First-principles data

Compound	Space group	Theory	Result	measured
Ca2SeTe	R-3m	HSE06	calculated least direct gap 3.29 eV; calculated band gap with spin-orbit coupling 2.03 eV	-
LiO3Pa	R-3m	HSE06	calculated least direct gap 5.04 eV	-
PdSeSr	Cmcm	HSE06	calculated least direct gap 0.99 eV; calculated band gap with spin-orbit coupling 0.87 eV	-
KS4	C2	HSE06	calculated least direct gap 2.57 eV	-
AlCaCoO5Sr	P2_12_12_1	HSE06	calculated least direct gap 2.65 eV	-
Ca4Hf3NiO12	P-1	HSE06	calculated least direct gap 2.30 eV	-
Ag2GaInO4	P-3m1	HSE06	calculated least direct gap 2.76 eV; calculated band gap with spin-orbit coupling 1.75 eV; density 7.19 g/cm³; energy above competing phases 48 meV/atom	-
F2I3InRb2	P4/mmm	HSE06	calculated least direct gap 3.03 eV; calculated band gap with spin-orbit coupling 2.70 eV	-
BaCl2In2O6Sr3	Cmm2	HSE06	calculated least direct gap 3.68 eV; calculated band gap with spin-orbit coupling 3.68 eV	-
rock-salt ZnO	Fm-3m	r2SCANh	calculated least direct gap 3.92 eV; density 7.01 g/cm³; energy above competing phases 100 meV/atom	density 6.91 g/cm³ (rock salt); ZnO (wurtzite, P63mc): band gap 3.2 eV
FNaO3Sr3	I-43m	PBEsol	calculated least direct gap 3.36 eV; calculated band gap with spin-orbit coupling 3.33 eV	-
AlTaO4 (aluminium tantalate)	Cmmm	PBE0	calculated least direct gap 4.33 eV; density 7.31 g/cm³; energy above competing phases 66 meV/atom	AlTaO4 (alumotantite, Pbcn): density 7.47 g/cm³
Ba6WO6F6	R-3	HSE06	calculated least direct gap 4.80 eV; calculated band gap with spin-orbit coupling 4.75 eV	-
O7SrTe2	P3_1	HSE06	calculated least direct gap 1.86 eV	-
GdSiSe3	P21/c	HSE06	calculated least direct gap 2.86 eV	-
NaNbO3 (sodium niobium oxide)	P-1	HSE06	calculated least direct gap 5.16 eV	NaNbO3 (Pbcm): smallest direct gap 4.45 eV (295 K, spectroscopic ellipsometry)